Q: What does HSEsol give for Gd_Y in LaYRu2Si2 [P4mm] (site fraction 1/4)?
A: The mean density of states in a window of roughly ±0.4 eV centred on E_F is 0.499 states/eV per atom, the spin polarization near the Fermi level is -0.66 %, the total magnetization of the cell is 7.479 Bohr magnetons and the maximum atom-resolved spin moment is 7.145 Bohr magnetons.

Task: estimate the HISS result for a free-standing 2D crystal of CoSeBr [C2/m] (3 layers thick).
Answer: E_vac − E_CBM 4.36 eV

Q: What does LDA give for TiPdSi [Pnma]?
A: The calculated energy gap between occupied and unoccupied states is 0.000 eV.

Task: estimate the optB88-vdW result for a neutral Pb interstitial in Pb4CdS5 [Immm] (30-atom cell, from the pure elements) (remark: doubtful: it includes the strain energy of another functional's geometry).
Answer: defect formation energy 2.84 eV

Task: estimate the HSE06 result for In_Si (site 4 of 7) in GeSi7C7Sn [P3m1] (site fraction 1/21).
Answer: substitution energy E_sub 0.06 eV

Task: estimate the r²SCAN result for the (11-20) face of Zr2GaN [R3m] (9.7 Å thin film).
Answer: workfunction 3.02 eV

Q: What does r²SCAN give for the (001) face of Ni4ZnO5 [Immm] (7.3 Å thin film) (remark: not the ground state)?
A: The γ_surf is 2.02 J/m².

Task: estimate the HSE06 result for the (001) face of ordered Ge0.25Si0.75 [Pmmn] (d_slab = 5.5 Å, hydrogen termination) (remark: doubtful: the cell's symmetry or starting geometry may have kept it from a lower structure).
Answer: surface energy γ relative to the bulk crystal and gas-phase H2 0.558 J/m²

Task: estimate the HISS result for the (100) face of Ag2InGaTe4 [I-42m] (12.5 Å thin film).
Answer: calculated bandgap 1.47 eV
As measured, AgGa0.5In0.5Te2 (alloy, I-42d) has a band gap of 1.12 eV (film, 295 K, optical absorption edge).

Q: What does HSE06 give for the (111) face of Co8N [Fm-3m] (16.4 Å thin film) (remark: doubtful: it includes the strain energy of another functional's geometry)?
A: The γ_surf is 1.61 J/m².

Q: What does r²SCAN give for Ca2Cu8Sb3As [Amm2]?
A: The mean bond length at the As site for 6-fold coordination is 2.508 Å.

Task: estimate the HSE06 result for a neutral Cu vacancy in PtCuAl6 [Pmmm] (32-atom cell).
Answer: mean density of states in a window of roughly ±0.4 eV centred on E_F 0.336 states/eV per atom

Task: estimate the LDA result for the (100) face of Ca2CdAsBi [Cmc21] (6.7 Å thin film) (remark: doubtful: the gap is so narrow that the bands may be crossed or inverted).
Answer: calculated bandgap 0.07 eV

Q: What does SCAN+rVV10 give for the (001) face of LaBiO4 [C2/c] (10.3 Å thin film) (remark: doubtful: it includes the strain energy of another functional's geometry)?
A: The γ_surf is 1.18 J/m².

Task: estimate the vdW-DF2 result for the (100) face of BaRuIrGe2 [I-4m2] (4.3 Å thin film).
Answer: workfunction 3.82 eV

Q: What does r²SCAN give for Mg2CdHgSe4 [Cm]?
A: The electron effective mass is 0.15 m₀.